Q: What does GGA-PBE give for Ag1 Rb2 Se4 V1 (space group Fddd)?
A: The cell volume per atom is 45.2 Å3/atom.

Task: estimate the HSEsol result for Ba2 O6 Sn1 Zr1 (space group Fm-3m).
Answer: cell volume per atom 14.0 Å3/atom

Q: What does r2SCAN+rVV10 give for H2 Mn1 Ni1 O4 (space group P-3m1)?
A: The cell volume per atom is 8.8 Å3/atom.

Task: estimate the GGA-PBE result for B1 Be3 N3 (space group P6$_3$/mmc).
Answer: cell volume per atom 7.8 Å3/atom

Q: What does r2SCAN+U give for Cr1 F6 K2 Li1 (space group P4/mmm)?
A: The cell volume per atom is 12.8 Å3/atom.

Task: estimate the r2SCAN+rVV10 result for Br1 Nb1 Se1 (space group R3m).
Answer: cell volume per atom 23.7 Å3/atom

Q: What does r2SCAN+rVV10 give for As1 K1 Ni1 (space group P6$_3$/mmc)?
A: The cell volume per atom is 23.1 Å3/atom.

Q: What does r²SCAN give for Zr2Ga3 (space group Fdd2)?
A: The cell volume per atom is 17.9 Å3/atom.
As measured, it has a volume of 17.85 Å³/atom (diffraction).